Calculated properties

formula  space group  system  measured  method  remark  result
AuBiCl₄  #65  external pressure of 6 GPa  -  SevenNet-0+D3(BJ) (machine-learned potential)  -  volume per atom 25.2 Å³ per atom
Cs₂SnF₆  #225  -  -  LDA  -  volume per atom 18.5 Å³ per atom
Pb₂ZrTiO₆  #99  -  PbZr0.5Ti0.5O3 (alloy, P4mm): refractive index 2.54 (film, ellipsometry at 633 nm); PbZr0.5Ti0.5O3 (perovskite, P4mm): electronic permittivity 5.64 (film, spectroscopic ellipsometry)  GGA-PBE  -  lowest optical-branch frequency at the BZ center (negative for an imaginary mode) 33.27 1/cm; average high-frequency dielectric constant 6.237; zero-frequency electronic refractive index (directional average) 2.497; birefringence Δn (ne − no) -0.089
Zn₈S₂Se₃Te₃  #6  -  -  PET-MAD-S 1.6 (machine-learned potential)  -  VRH shear modulus G 27.61 GPa; aggregate Young's modulus Y (VRH) 71.42 GPa; isotropic Poisson ratio (VRH) 0.293; polycrystalline P-wave velocity 4.255 km s⁻¹; polycrystalline transverse sound velocity 2.301 km s⁻¹; elastic Debye temperature θD 265.0 K
HfZrSi₄  #22  -  -  GGA-PBE  -  average DOS within approximately ±0.2 eV of the Fermi level 0.318 states/eV per atom
rutile SnO2  P42/mnm  +1% biaxial strain in the (110) plane  unstrained SnO2 (rutile, P42/mnm): highest zone-centre phonon 779.2 cm⁻¹ (powder, Raman)  rigid-ion Morse (force field)  without LO-TO splitting  highest phonon wavenumber at q = 0 (without LO–TO splitting) 841 1/cm
SnHfGe2  R3m  -  -  PET-OMat-S (machine-learned potential)  without LO-TO splitting  highest phonon wavenumber at q = 0 (without LO–TO splitting) 205 1/cm
LiBiO₃  #167  -  -  SevenNet-0 (machine-learned potential)  -  elastic modulus C44 59.03 GPa; isotropic Poisson ratio (VRH) 0.278; polycrystalline P-wave velocity 4.915 km s⁻¹; polycrystalline transverse sound velocity 2.727 km s⁻¹; elastic Debye temperature θD 387.8 K